DFT results

Nb3 W2 (Fmmm); DFT-PBE; volume per atom: 17 Å³/atom
PdPtAu2 (P-6m2); DFT (LDA); density of electronic states g(E) within roughly 0.2 eV on either side of the Fermi level: 0.553 states/eV per atom; average Fermi velocity: 6.262 10⁵ m/s
4H-SiC (P63mc), +0.8% uniaxial strain along [1-100]; hybrid DFT (HSE06); computed minimum direct band gap: 4.378 eV [measured: unstrained SiC (3C, F-43m): smallest direct gap = 5.8 eV (X5v-X1c critical point transition, assigned with band calculation, reflectivity)]
Cd1 Pb1 S1 Se1 (Pmm2); DFT (r2SCAN); electron effective mass: 0.45 m0
spinel Y2CdSe4 (Fd-3m); DFT-PBE (remark: without LO-TO splitting); highest phonon wavenumber at q = 0 (without LO–TO splitting): 223 cm⁻¹
P2 Te3 (Pnma), -1% biaxial strain in the (100) plane; PBE+D3(BJ); distance from Te to its farthest first-shell neighbor: 3.028 Å; out-of-plane strain normal to (100): 0.675 %
Cs2HfCl6 (Fm-3m); PET-OMat-S+D3(BJ) (machine-learned potential); lowest optical phonon frequency at Γ (imaginary shown as negative): 50.24 cm⁻¹
Ba1 Fe1 O5 Y2 (Immm); SevenNet-0 (machine-learned potential); volume per atom: 14 Å³/atom
Mo1 W1 (Cmmm), +4.5% biaxial strain in the (010) plane; CHGNet 0.3.0 (machine-learned potential); lowest optical phonon frequency at Γ (imaginary shown as negative): 45.72 cm⁻¹
Co7 Mg16 Sc6 (Fm-3m); DFT-PBE; unit-cell edge length a: 12.87 Å
sudovikovite (PtSe2); r2SCAN+rVV10; ρ_calc: 9.188 g/cm^3; mean nearest-neighbor separation: 2.517 Å; unit-cell edge length a: 3.734 Å; cell length c: 5.285 Å; mean bond length between the Se site and its 3 nearest neighbours: 2.517 Å [measured: density = 9.53 g/cm³, a = 3.732, c = 5.072 Å (CdI2 type)]
O4 Ti1 Zr1 (R-3m); DFT-PBEsol; volume per atom: 10 Å³/atom
In1 N3 Sc2 (Cmcm); DFT-PBEsol; volume per atom: 14 Å³/atom
Ba2 O6 Pb1 Zr1 (P4/mmm); HSE06@PBE; computed bandgap: 1.5 eV
rutile GeO2 (P42/mnm), at 4.5 GPa; RPBE+U; electron effective mass: 0.21 m0
As1 Ga2 In1 N2 (P3m1), -3% biaxial strain in the (11-20) plane, other dimensions held; PBE+SOC; density of electronic states g(E) within roughly 0.2 eV on either side of the Fermi level: 0.099 states/eV per atom
Br6 K2 Se1 (Fm-3m); MACE-MPA-0 (machine-learned potential); volume per atom: 35 Å³/atom [measured: volume = 30.91 Å³/atom (diffraction)]
BaTiO3 (Pm-3m), on the lattice of PbTiO3; hybrid DFT (HSE06); computed bandgap: 3.3 eV [measured: unstrained BaTiO3 (Pm-3m): band gap = 3.41 eV (thermal gap from high-temperature equilibrium conductivity (above 600 C), conductivity minimum vs PO2)]
Ag1 Au4 In1 (P-6m2); DFT-PBEsol; density of electronic states g(E) within roughly 0.2 eV on either side of the Fermi level: 0.283 states/eV per atom
I1 Pb2 Sb1 (P4/mmm); DFT-PBE; volume per atom: 36 Å³/atom
Hf1 N2 Zr1 (P-6m2); MACE-MPA-0 (machine-learned potential); B0: 249 GPa
Mo3 Te8 W1 (Pm); PBE+rVV10L; ΔHf: -0.2 eV/atom
1T-HfS2 (P-3m1); PBE+D3(BJ); lowest optical phonon frequency at Γ (imaginary shown as negative): 150.7 cm⁻¹; average high-frequency dielectric constant: 9.042; n_avg (long-wavelength limit, mean over directions): 3.007 [measured: electronic permittivity = 6.2 (in the basal plane), refractive index = 2.49]
HfPd2Te4Se2 (P3m1), -0.8% biaxial strain in the (0001) plane; PBE+D3(BJ); out-of-plane strain normal to (0001): 0.778 %